Simulation summary

* monoclinic GePSe3 (C2/m): rev-vdW-DF2 volume 25 Å³/atom
* W (tungsten): DFT (PBEsol) volume 16 Å³/atom; vs measured: volume 15.85 Å³/atom (diffraction)
* cubic lithium lead gallium telluride Li3PbGaTe4 (P-43m): BLYP volume 35 Å³/atom
* trigonal titanium molybdenum carbide TiMoC (P3m1): MACE-MPA-0 (machine-learned potential) volume 12 Å³/atom
* cubic ordered Sc0.75Al0.25N (P-43m), -0.75% uniaxial strain along [110]: DFT (PBEsol) volume 13 Å³/atom
* orthorhombic intermetallic TlAl (Cmmm): PET-OMAD-S (machine-learned potential) volume 23 Å³/atom
* HgInGaSe4 (Aem2): DFT (PBEsol) volume 27 Å³/atom
* hexagonal vanadium indium carbide V2InC (P6_3/mmc), +1.5% uniaxial strain along [1-100]: DFT (PBEsol) volume 13 Å³/atom
* monoclinic ordered PdNiGe0.5Si1.5 (Pm): MACE-MPA-0 (machine-learned potential) volume 14 Å³/atom
* trigonal TiAsCl (P3m1), +0.5% biaxial strain in the (0001) plane: PET-OMAD-S+D3(BJ) (machine-learned potential) volume 19 Å³/atom
* monoclinic palladium platinum nickel oxide PdPtNi2O4 (C2/m), +2.4% biaxial strain in the (100) plane: MACE-MPA-0 (machine-learned potential) volume 12 Å³/atom
* orthorhombic FeSe (iron selenide) (Cmme): rev-vdW-DF2 volume 18 Å³/atom; vs measured: FeSe (P4/nmm): volume 19.68 Å³/atom (293 K, diffraction)